Within MACE-MPA-0 (machine-learned potential), Ag₂AlCo (Fm3̄m, #225) is found to have an E_form of 0.18 eV/atom. MnCoSn4 (I422) was studied in PBE (remark: not the ground state), where its mass per unit volume equals 8.372 g/cm3, its average nearest-neighbor distance equals 2.772 Å, its unit cell dimension a equals 6.564 Å, its c lattice constant equals 5.420 Å and its mean distance between the cobalt site and the 10 closest atoms equals 2.785 Å. Within SevenNet-0 (machine-learned potential), Ni3TeO6 (R3) (+2% biaxial strain in the (0001) plane) is found to have a mean atomic volume of 11.0 A^3/atom. Experimentally, unstrained Ni3TeO6 (R3) has a volume of 10.37 Å³/atom (292 K, diffraction). Within PBE, rutile O₂Sn is found to have a mean atomic volume of 12.6 A^3/atom. Measurements on it find a volume of 11.92 Å³/atom (diffraction). Pt (Fm-3m) was studied in GFN1-xTB (tight binding), where its mean atomic volume equals 17.3 A^3/atom. Experimentally, it has a volume of 15.09 Å³/atom (diffraction). Within PET-OMat-S (machine-learned potential), C₂PbTi₄Zn (P6̄m2, #187) (remark: without LO-TO splitting) is found to have a top zone-centre optical mode of 621 1/cm. Li₂O₆WZr (R3, #146) was studied in optB88-vdW (remark: doubtful), where its conduction-band effective mass equals 1.28 m0. NbO₄Y (P2₁, #4) was studied in r²SCAN, where its unit cell dimension a equals 5.196 Å, its b-axis length equals 5.193 Å, its c lattice constant equals 5.380 Å, its mass per unit volume equals 5.676 g/cm3, its conventional unit-cell parameter β equals 97.84 deg and its maximum first-shell bond length around oxygen equals 2.405 Å. Experimentally, NbO4Y (C2/c) has a density of 5.52 g/cm³. Bi₂S₃ (R3̄m, #166) (+1.5% equibiaxial strain in (0001), other strain components zero) was studied in optB88-vdW, where its calculated direct gap E_g,dir equals 0.497 eV. As measured, Bi2S3 (Pnma) has a smallest direct gap of 1.7 eV (electrodeposited film). C₄SiTi₆V (P6̄m2, #187) (+3% equibiaxial strain in (101̄0), other strain components zero) was studied in PBEsol, where its magnetic moment equals 0.07 μB per atom. CuIn₂LiSe₄ (I4̄, #82) ((001) biaxial strain, ε = -3.6%) was studied in PBE (remark: without LO-TO splitting), where its top zone-centre optical mode equals 373 1/cm. Within PBE, AlCuGd (P6₃/mmc, #194) is found to have a mean atomic volume of 20.4 A^3/atom. Within PBEsol, AgAsO₂ (C2, #5) (+1.5% [001] uniaxial strain, lateral dimensions fixed) is found to have a static dielectric constant κ of 9.2. Within PBEsol, AlBNSb (R3m) is found to have an average DOS within approximately ±0.2 eV of the Fermi level of 0.161 states/eV per atom and an average Fermi velocity of 5.357 10⁵ m/s. Within HSE06@PBE, AlN (F-43m) is found to have a calculated band gap of 4.61 eV. As measured, it has a band gap of 5.4 eV (zincblende, indirect). Cd₂MgO₃ (P3̄m1, #164) (+2% equibiaxial strain in (0001), other strain components zero) was studied in revPBE, where its calculated direct gap E_g,dir equals 0.544 eV. Within SevenNet-0 (machine-learned potential), BaO₄RuSr (I4mm, #107) ((001) biaxial strain, ε = -4.5%) is found to have a mean atomic volume of 14.3 A^3/atom. Within LDA (VWN), CGd₃Sb (Pm3̄m, #221) is found to have a magnetic moment of 4.23 μB per atom. Within LDA, ordered NbW₀.₅Mo₀.₅S₄ (Cm, #8) (-1.5% [001] uniaxial strain) is found to have a mean atomic volume of 17.4 A^3/atom. PbAs2S4 (Pnma) (at 8 GPa) was studied in PBE, where its calculated direct gap E_g,dir equals 0.707 eV. Cu₃NaO₂ (R3̄m, #166) (2.5 GPa) was studied in HSE06, where its calculated band gap equals 2.76 eV. Al₂Pb (P3̄m1, #164) was studied in PBEsol, where its average DOS within approximately ±0.2 eV of the Fermi level equals 0.475 states/eV per atom and its average Fermi velocity equals 12.08 10⁵ m/s. Within PBEsol, ordered In₀.₇₅Ga₀.₂₅P (P3m1, #156) is found to have an E_form of -0.22 eV/atom. Within MACE-MPA-0 (machine-learned potential), L12 NbRu₃ is found to have an E_form of -0.11 eV/atom. In2GaSe3 (C2/m) (-4.5% biaxial strain in the (001) plane) was studied in PBE+D3(BJ), where its maximum first-shell bond length around indium equals 2.722 Å and its strain perpendicular to the (001) plane equals 11.96 %. O₈SiTi₃ (P2/m, #10) ((001) biaxial strain, ε = -3.6%) was studied in HSE03, where its calculated band gap equals 2.97 eV. Within rev-vdW-DF2, ReS₂Te₂W (P6̄m2, #187) is found to have an E_form of -0.26 eV/atom. Mn₆ScSn₆ (P6/mmm, #191) was studied in PBE, where its magnetic moment equals 0.98 μB per atom. Within PBE, As₂HKO₆ (P2₁/c, #14) ((100) biaxial strain, ε = +1.2%) is found to have an elastic strain energy of 0.776 meV per atom and an average in-plane stress (σ_xx + σ_yy)/2 (tensile > 0) of 0.890 GPa. Within WC, NiPt (R3̄m, #166) is found to have an average DOS within approximately ±0.2 eV of the Fermi level of 1.472 states/eV per atom, an average Fermi velocity of 3.353 10⁵ m/s, an electron spin polarization in an energy window around E_F of -65.56 % and a maximum local spin moment of 0.800 μ_B. As measured, Ni0.5Pt0.5 (alloy, Fm-3m) has an ordered moment of 0.28 μB (for Ni, magnetic diffuse neutron scattering). half-Heusler BiPtY (-1% [111] uniaxial strain) was studied in PET-MAD-S 1.6+D3(BJ) (machine-learned potential) (remark: without LO-TO splitting), where its top zone-centre optical mode equals 164 1/cm. Within PBE, FeNa₂O₄V (C2/m, #12) is found to have an E_form of -1.75 eV/atom.